Formula  Space group  Case  Method  Remark  Result  experiment
Pb2HfNbO6  P4/mmm  at 9 GPa  revPBE  -  density of states at the Fermi energy 0.406 states/eV per atom  -
KLiTa2O6  No. 146  -  DFT (PBEsol)  doubtful  harmonic average of the effective mass of holes over crystal directions 1.921 m₀  -
zinc-blende AlP  F-43m  -  GFN1-xTB (tight binding)  -  volume 21.5 A^3/atom  -
Si8C5Ge3  No. 8  -  r2SCAN meta-GGA  -  enthalpy of formation 0.19 eV atom⁻¹  -
Ga3AlB2N6  No. 38  at 0.5 GPa  rev-vdW-DF2  -  largest Al–ligand distance in the first coordination shell 1.790 angstrom; relative volume variation -1.689 %  -
In2S2Te  No. 139  -  PET-OMat-S (machine-learned potential)  doubtful: it relaxed to a cell whose proportions differ from the given one's by over 8%  softest optical mode frequency at q = 0 (negative if unstable) 28.45 cm^-1  -
RhCu  P-6m2  -  DFT (PBEsol)  -  volume 12.8 A^3/atom  -
YNi2Al3  No. 191  -4.5% biaxial strain in the (11-20) plane  PET-OMat-S (machine-learned potential)  -  volume 15.1 A^3/atom  -
BiSbTe3  -  two-dimensional crystal  HSE06 hybrid DFT  -  computed bandgap energy 1.14 eV  -
Pb2Si2Ge3C  Fmm2  -  DFT (PBE)  -  mass density 6.194 g/cm^3; mean nearest-neighbour (NN) spacing 2.233 angstrom; length of lattice vector a 7.283 angstrom; unit-cell parameter b 8.266 angstrom; c-axis lattice parameter 12.48 angstrom; average first-shell bond length around the Pb site 2.423 angstrom  -
CdTe (cadmium(II) telluride)  -  -  PBE+D3(BJ)  -  bulk modulus K 40 GPa  bulk modulus 42 GPa (zincblende, powder, high-pressure XRD)
ThAu  No. 63  -  MACE-MPA-0 (machine-learned potential)  -  bulk modulus K 87 GPa  -
ScNbO4 (scandium orthoniobate)  No. 115  at 5 GPa  DFT (PBE)  -  computed bandgap energy 1.90 eV  ScNbO4 (monoclinic wolframite-type, P2/c) at ambient pressure: band gap 4.8 eV (powder, UV-vis diffuse reflectance)
GeSiN2O  No. 9  -2% uniaxial strain along [010]  HSE06@PBE  -  computed smallest direct gap 5.474 eV  -
KCu2NbSe4  No. 40  at 2 GPa  SCAN  -  computed bandgap energy 1.55 eV  -
MgZn2S2Se  P3m1  -  vdW-DF-C09  -  volume 22.0 A^3/atom  -